Computed values

GGA-PBEsol run on YFe3GaBi (P-6m2, no. 187) finished: volume = 17.1 Å³ per atom
GGA-PBE run on CsKMnH6 (F-43m, no. 216) finished: volume = 18.2 Å³ per atom
WC run on B2NAs (P-4m2, no. 115) finished: volume = 9.6 Å³ per atom
PBEsol+D3(BJ) run on Mg4SeTe3 (Pmm2) finished: volume = 30.2 Å³ per atom
PET-MAD-S 1.6 (machine-learned potential) run on B1 RbCl finished: volume = 36.2 Å³ per atom [experiment: volume = 35.63 Å³/atom (diffraction)]
GFN1-xTB (tight binding) run on GeSi2N4 (P21/m, no. 11), -0.8% strain applied along the [010] axis finished: volume = 11.8 Å³ per atom
DFT-LDA run on PbSnSSe (Pmm2, no. 25), -3% strain applied along the [001] axis finished: volume = 25.1 Å³ per atom
GGA-PBE run on Y3GaC (Pm-3m, no. 221) finished: volume = 23.0 Å³ per atom